Q: What does r²SCAN give for Ca2Ge4O9 [P-1]?
A: The theoretical electronic band gap is 3.9 eV.

Q: What does HSE give for K3BaSc4AsSe7 [Cm, No. 8]?
A: The theoretical electronic band gap is 1.6 eV.

Q: What does G0W0 with spin-orbit coupling give for AgAu2ScGa2O6 [C2/m, No. 12]?
A: The theoretical electronic band gap is 2.2 eV.

Q: What does r²SCAN give for BiAlWO6 [P3, No. 143]?
A: The theoretical electronic band gap is 2.6 eV.

Q: What does r²SCAN give for In4AlN5 [Cm]?
A: The theoretical electronic band gap is 0.4 eV.

Task: estimate the HSE result for Li3BiZn2O6 [Fddd, No. 70].
Answer: theoretical electronic band gap 3.0 eV

Task: estimate the HSE result for LiMgN [Pnma].
Answer: theoretical electronic band gap 3.5 eV
Experimentally, LiMgN (alloy, Fm-3m) has a band gap of 3.2 eV (photoacoustic spectroscopy).

Q: What does HSE give for Ag15GaSn7TcSe8S16 [P1, No. 1]?
A: The theoretical electronic band gap is 1.0 eV.

Task: estimate the r²SCAN result for RbBaZrNbO6 [R-3m, No. 166].
Answer: theoretical electronic band gap 2.8 eV

Q: What does HSEsol give for KNa2As [Pmmn]?
A: The theoretical electronic band gap is 0.6 eV.

Task: estimate the r2SCAN+rVV10 result for V14Mo14O76Te [R3, No. 146].
Answer: theoretical electronic band gap 0.8 eV

Q: What does HSE give for SrPdSe [F-43m, No. 216]?
A: The theoretical electronic band gap is 0.6 eV.